Computed values

When MoAs2 [C2/m] (+6.75% shear strain between [001] and [010]) is calculated with AM05, the density of states within about 0.2 eV of the Fermi level is 0.336 states/eV per atom.

We ran SevenNet-l3i5 (machine-learned potential) on CsIrS2 [R-3m] and found that its shear modulus (Hill average) is 29.09 GPa, its Young's modulus (Hill average) is 77.54 GPa, its elastic constant C11 is 135.1 GPa, its elastic constant C12 is 60.26 GPa, its elastic constant C13 is 49.89 GPa and its elastic constant C33 is 110.7 GPa.

When Sr6Ag3AlSn2 [C2] (+2% uniaxial strain along [001]) is calculated with DFT-r2SCAN, the calculated band gap is 0.00 eV.

We ran DFT-r2SCAN on ordered Cd0.25Hg0.25Zn0.5Se [P3m1] (on the lattice of CdHgZn2S4) and found that its calculated band gap is 0.92 eV.

We ran DFT-HSE06 on δ-TiN (-1.2% biaxial strain in the (111) plane) and found that its volume is 9.2 Å³/atom. In experiments on unstrained TiN (Fm-3m), the volume is 9.49 Å³/atom (diffraction).

When Hg4SeTe3 [P3m1] is calculated with DFT-r2SCAN, the volume is 34.0 Å³/atom.

We ran DFT-r2SCAN on CoNi3 [R-3m] (+2.4% biaxial strain in the (0001) plane, other dimensions held) and found that its net moment is 1.02 μB/atom. As measured, unstrained Co0.25Ni0.75 (alloy, fcc, Fm-3m) has a saturation moment per atom of 0.876 μB (298 K).

We ran PET-OMat-S (machine-learned potential) on BaCaZnP2 [Cmc21] and found that its bulk modulus is 48 GPa.

When Y2ZnGeN4 [I-4] is calculated with DFT-r2SCAN, the energy of formation is -0.91 eV/atom.

We ran r2SCAN+rVV10 on GeSc2STe3 [R3m] (+0.5% biaxial strain in the (0001) plane) (remark: without LO-TO splitting) and found that its top optical phonon is 285 cm-1.

We ran PET-OMat-S (machine-learned potential) on ZnCd2C3N6 [C2/m] and found that its shear modulus (Hill average) is 26.08 GPa, its Young's modulus (Hill average) is 71.35 GPa, its highest zone-centre vibration of the computed cell is 2033 cm⁻¹, its energy of mixing from CdCN2 and ZnCN2 in the R-3m structure is 6.991 meV/atom, its Poisson's ratio (Hill average) is 0.368 and its longitudinal speed of sound in a polycrystal is 5.301 km/s.

We ran DFT-HSE06 on TiV2C2 [Immm] and found that its energy of formation is -0.81 eV/atom.